[rev-vdW-DF2] C in R-3m, no. 166, +0.5% uniaxial deformation along [1-100]: average volume per atom = 9.1 A^3/atom [experiment: unstrained C (Fd-3m): volume = 5.67 Å³/atom (313 K, diffraction)]
[DFT (PBEsol)] NaLaHf2O6 in I-42m, on the lattice of NaLaTi2O6: computed direct band gap = 4.091 eV
[DFT (PBEsol)] TiO2 in Fd-3m, no. 227, in the unit cell of SnO2: computed Eg = 2.62 eV [experiment: unstrained TiO2 (phase not stated): band gap = 3.03 eV (300 K)]
[WC] ordered W0.5Mo0.5SiC2 in P3m1, no. 156, P3m1 ordering, 40% unlike pairs (remark: doubtful: it includes the strain energy of another functional's geometry): relative energy vs. the P3m1 ordering with 20% heteroatomic pairs = 98.91 meV/atom